compound  space group  system  observed  functional  remark  result
Ga2S3TeTl2  P3m1, #156  under 2 GPa  -  r²SCAN+D3(BJ)  without LO-TO splitting  top zone-centre optical mode 289 cm⁻¹
B2 AlRu  Pm-3m, #221  -  volume 13.39 Å³/atom (diffraction)  DFT-LDA  -  mean atomic volume 12.9 Å³/atom
C2InO6Rb  R-3, #148  -  -  hybrid DFT (HSE06)  -  single-crystal elastic constant C33 51.99 GPa; single-crystal elastic constant C44 15.79 GPa; Poisson's ratio (Hill) 0.303; aggregate compressional wave velocity V_P 4.640 km s⁻¹; polycrystalline shear wave velocity 2.468 km s⁻¹; Debye temperature from elastic constants 338.6 K
AgCuS6Sc2Sn2  Cm, #8  +1% uniaxial deformation along [100]  -  DFT (PBEsol)  -  strain energy 0.249 meV atom⁻¹; uniaxial normal stress (compression negative) 0.385 GPa
CuNb3Ru4  I4/mmm, #139  -  -  hybrid DFT (HSE06)  -  electronic density of states near the Fermi level (within about 0.2 eV) 0.182 states/eV per atom; G_VRH 124.1 GPa; E_VRH 320.4 GPa; single-crystal elastic constant C11 434.5 GPa; single-crystal elastic constant C12 167.7 GPa; single-crystal elastic constant C13 172.4 GPa
Al3BN3P  P3m1, #156  -  -  r²SCANh  -  calculated electronic band gap 2.46 eV
CrO2Sb2Te3  I4/mmm, #139  -  -  DFT (r2SCAN)  -  mean atomic volume 21.5 Å³/atom
Cd4MgS5  R3m, #160  -  -  DFT (PBEsol)  -  calculated electronic band gap 1.26 eV
Al2As2In2PSb  Pm, #6  -  -  r²SCAN+SOC  -  enthalpy of formation -0.42 eV/atom
BIn2Sb3  I-4m2, #119  -  -  DFT (PBEsol)  -  theoretical density 5.905 g/cm^3; ⟨d_NN⟩ 2.592 Å; cell parameter a 4.239 Å; unit cell dimension c 18.96 Å; average B-site bond length (4 nearest neighbors) 2.425 Å
Ge5S2Se2Te  R3m, #160  -  -  hybrid DFT (HSE06)  -  calculated lowest direct bandgap 0.513 eV
AcNaSe2Sr2Te2  P2/m, #10  +2% uniaxial deformation along [010]  -  DFT (PBEsol)  -  strain energy 2.291 meV atom⁻¹; uniaxial normal stress (compression negative) 1.127 GPa
Pb2Ge2S3Se  R-3m  -  -  hybrid DFT (HSE06)  -  calculated lowest direct bandgap 0.461 eV
V4AgAlC2  P-6m2  -  -  DFT (PBEsol)  -  electronic density of states near the Fermi level (within about 0.2 eV) 0.530 states/eV per atom; G_VRH 106.3 GPa; E_VRH 266.7 GPa; single-crystal elastic constant C11 356.5 GPa; single-crystal elastic constant C12 92.02 GPa; single-crystal elastic constant C13 104.5 GPa
Ga2TeS  P63mc  at 3 GPa  -  HSE06+D3  -  calculated electronic band gap 1.26 eV
ZnC4H4O4  C2, #5  -  -  DFT (PBEsol)  -  low-frequency dielectric constant 3.9